{"compound": "chalcopyrite AgGaSe₂", "method": "MACE-MPA-0 (machine-learned potential)", "V/N [Å3/atom]": 25.8, "observed": "volume 24.26 Å³/atom (diffraction)"}